## Ti4S2Se3Te3 in P3m1, #156, using the Mo4S2Se3Te3 cell parameters
HSE06 hybrid DFT results
calculated E_g: 0.00 eV

## cesium palladium fluoride (Cs2PdF6) in Fm-3m, #225, +2% strain along the [111] axis, no transverse cell relaxation
SCAN results
calculated E_g: 2.93 eV

## hafnium vanadium nitride (Hf2VN3) in P2/m, #10
HSE06 hybrid DFT results
calculated E_g: 0.00 eV

## zinc-blende Si0.5Ge0.5 in F-43m, #216
r²SCAN+rVV10 results
calculated E_g: 0.72 eV
experiment: Si0.5Ge0.5 (alloy, amorphous): optical gap = 1.43 eV (film, hydrogenated a-Si,Ge:H, about 50 at.% Ge, magnetron sputtered, Tauc plot)

## CsGaOSe in Pmm2, #25
DFT (PBEsol) results
calculated E_g: 0.00 eV

## WMoS2Se2, 2D slab
HSE06 hybrid DFT results
calculated E_g: 2.06 eV

## intermetallic Pd2In in P63/mmc, #194, P = 6 GPa
DFT (PBE) results
calculated E_g: 0.00 eV

## zirconium oxide (ZrO2) in P42/nmc, #137
GW (G0W0@PBE) results
calculated E_g: 5.54 eV
experiment: band gap = 5.8 eV (tetragonal)

## Ta3SbO10 in Pm, #6, +2.25% strain along the [010] axis, no transverse cell relaxation
HSE06@PBE results
calculated E_g: 2.31 eV

## intermetallic CaY6Li in P-6m2, #187
vdW-DF2 results
calculated E_g: 0.00 eV

## strontium hafnium tin oxide (Sr2HfSnO6) in P4/mbm, #127
r2SCAN meta-GGA results
calculated E_g: 3.68 eV

## vanadium hydride (VH2) in Fm-3m, #225, using the TiH2 cell parameters
WC results
calculated E_g: 0.00 eV

## rubidium vanadium chromium oxide (RbVCrO6) in Imma, #74
DFT (PBE) results
calculated E_g: 0.75 eV

## B3 ZnO
PBEsol0 results
calculated E_g: 2.55 eV
experiment: band gap = 3.27 eV (zinc blende)

## ZrSiC2 in P63mc, #186, -1.5% [0001] uniaxial strain
HSE06@PBE results
calculated E_g: 1.64 eV

## Bi3SbTe6, 2D slab
DFT (PBE) results
calculated E_g: 0.90 eV

## antifluorite Na2O, -1.2% [111] uniaxial strain
B3LYP results
calculated E_g: 3.71 eV

## tantalum niobium nitride (TaNb2N3) in Pmn21, #31, (001) in-plane biaxial strain of -0.8%
DFT (PBE) results
calculated E_g: 0.00 eV

## h-BN in P63/mmc, #194
PBE0 results
calculated E_g: 5.53 eV
experiment: band gap = 6.4 eV (hexagonal, approximate)

## indium lead niobium oxide (InPb2NbO6) in P4/mmm, #123
r2SCAN meta-GGA results
calculated E_g: 1.29 eV

## CdI2-type HfS2
GW (G0W0@PBE) results
calculated E_g: 1.71 eV
experiment: band gap = 2.0 eV (indirect)

## Si6C5Ge in P3m1
r2SCAN meta-GGA results
calculated E_g: 0.00 eV

## ordered Hf0.5Zr0.5O2, 2D slab, uniaxial ΔL/L_0 = -1% along the in-plane direction orthogonal to a shortest lattice vector
HSE06@PBE results
calculated E_g: 6.55 eV

## hafnium zirconium titanium oxide (Hf2ZrTiO8) in P-42m, #111, (001) in-plane biaxial strain of +1.2%
HSEsol results
calculated E_g: 5.03 eV

## PtSeS in P3m1, -1.5% biaxial strain in the (0001) plane
DFT-LDA results
calculated E_g: 0.31 eV

## ordered HfS0.5Se1.5, 2D slab
HSE03 results
calculated E_g: 1.04 eV

## monoclinic CsH2PO4 in P21/m, #11, +1.12% [001]/[010] shear strain
LAK results
calculated E_g: 5.75 eV

## WMoCo6 in P-6m2, +1% biaxial strain in the (0001) plane
DFT (PBEsol) results
calculated E_g: 0.00 eV

## ZnSnPAs in P3m1, #156
DFT (PBE) results
calculated E_g: 0.00 eV

## indium aluminum sulfide (InAlS3) in R3c, #161, (0001) in-plane biaxial strain of +1%
PBE0@PBE results
calculated E_g: 3.20 eV

## ordered PbSi0.5Ge1.5 in Cm, #8, +3.6% [001] uniaxial strain
DFT-LDA results
calculated E_g: 0.00 eV

## WMoSe4 in P-6m2
PBE0 results
calculated E_g: 1.94 eV
experiment: Mo0.5W0.5Se2 (monolayer, P63/mmc): optical gap = 1.63 eV (monolayer, 12 K, photoluminescence)